First-principles data

According to PBEsol+DMFT, LaIrNi (Imma) has a maximum long-time d-shell magnetic moment in the paramagnetic phase of 0.087 Bohr magnetons, a largest unscreened (instantaneous) d-shell local moment of 1.045 Bohr magnetons and a m*/m_band of 1.245.
At the rVV10 level, SnTiTe4 (P3m1, #156) shows a lowest optical-branch frequency at the BZ center (negative for an imaginary mode) of 15.02 cm^-1.
According to WC, Sn6S5Se (P-3m1, #164) has a theoretical energy gap of 0.00 eV.
At the PBEsol level, PdFrS2 (Cmcm, #63) shows a lowest optical-branch frequency at the BZ center (negative for an imaginary mode) of 20.90 cm^-1.
According to PBEsol, ZnHgTi2O6 (R3) (+2.4% uniaxial strain along [0001], other dimensions held) has an E(ε) − E(0) of 3.882 meV/atom and a tension-positive uniaxial stress of 4.567 GPa.
According to r2SCAN+D4, CdRb3H5 (I4/mcm, #140) (remark: without LO-TO splitting) has a top zone-centre optical mode of 1443 cm^-1.
At the PBEsol level, GaIn2Sc4N7 (R3m, #160) shows a lowest optical-branch frequency at the BZ center (negative for an imaginary mode) of 66.30 cm^-1, a one-third of the trace of the high-frequency dielectric tensor of 9.757, an average lattice thermal conductivity at 300 K of 6.621 W m-1 K-1, a κL perpendicular to c at 300 K of 7.592 W m-1 K-1, a lattice thermal conductivity (κxx + κyy + κzz)/3 at 300 K with one isotope per element of 6.630 W m-1 K-1 and a directionally averaged long-wavelength refractive index of 3.124.
According to r²SCAN, ordered Ge0.25Si0.75 (P-4m2, #115) (ε_biax = +1.5% in the (001) plane, all other strains zero) has an avg. NN distance rNN of 2.393 Å, a min. Si–1NN distance of 2.385 Å and a d_max from Si to its first coordination shell of 2.418 Å.
At the PBEsol level, AlZnAsS (R3m, #160) (remark: without LO-TO splitting) shows a top zone-centre optical mode of 407 cm^-1.
Experimentally, AgGaS2 (I-42d) has a highest zone-centre phonon of 368.3 cm⁻¹ (E(TO) mode). At the MACE-MPA-0 (machine-learned potential) level, chalcopyrite AgGaS2 (I-42d) (remark: without LO-TO splitting) shows a top zone-centre optical mode of 325 cm^-1.
According to PET-MAD-S 1.6+D3(BJ) (machine-learned potential), PtCa2Se (R-3m, #166) (remark: without LO-TO splitting) has a top zone-centre optical mode of 253 cm^-1.
At the HSE06 level, HgNaPS4 (I-4, #82) shows a theoretical energy gap of 3.24 eV.
According to r2SCAN+SOC, HgSnS2 (P3m1, #156) (uniaxial strain ∥ [11-20]: +0.5%) (remark: doubtful: it relaxed to a cell whose proportions differ from the given one's by over 8%) has an E(ε) − E(0) of 0.161 meV/atom and a tension-positive uniaxial stress of 0.375 GPa.
At the r2SCAN+D3(BJ)+SOC level, In2BiSbTe6 (Cm, #8) ([100]–[010] shear strain: +2.25%) shows a theoretical energy gap of 0.00 eV.
At the rMS-RPBEl level, PtWHf2 (Fm-3m, #225) shows a ΔEf of -0.52 eV per atom.
At the HSE06+D3(BJ) level, aluminum monoselenide (AlSe) (R-3m, #166) (using the AlTe cell parameters) (remark: without LO-TO splitting) shows a top zone-centre optical mode of 440 cm^-1.